{"compound": "cubic Ba2RuBiO6", "space_group": "Fm-3m", "method": "r²SCAN", "remark": "not the ground state", "atomic volume [Å³ per atom]": 15.3, "measured": "Ba2RuBiO6 (Cmcm): volume 15.85 Å³/atom (293 K, diffraction)"}
{"compound": "face-centered cubic platinum", "method": "LAK", "atomic volume [Å³ per atom]": 16.1, "measured": "volume 15.08 Å³/atom (diffraction)"}
{"compound": "YGaH4F2", "space_group": "I4/mmm", "method": "GGA-PBEsol", "atomic volume [Å³ per atom]": 15.1}
{"compound": "trigonal Sn3Ge3Se5Te", "space_group": "P3m1", "method": "r²SCAN", "atomic volume [Å³ per atom]": 26.5}
{"compound": "B2 TiAu", "method": "EAM (force field)", "atomic volume [Å³ per atom]": 18.1, "measured": "volume 17.23 Å³/atom (diffraction)"}
{"compound": "monoclinic ordered Zr0.5Ti0.5Se2", "space_group": "P2/m", "system": "-1% [010] uniaxial strain", "method": "vdW-DF3-opt2", "atomic volume [Å³ per atom]": 23.0, "measured": "unstrained Zr0.5Ti0.5Se2 (P2/m): volume 23.13 Å³/atom (diffraction)"}
{"compound": "Nb7Ni", "space_group": "R-3m", "method": "GGA-PBEsol", "atomic volume [Å³ per atom]": 16.7}
{"compound": "orthorhombic ordered Mg6AgAl0.5Ga0.5", "space_group": "Cmmm", "method": "PET-OMat-S (machine-learned potential)", "atomic volume [Å³ per atom]": 21.0}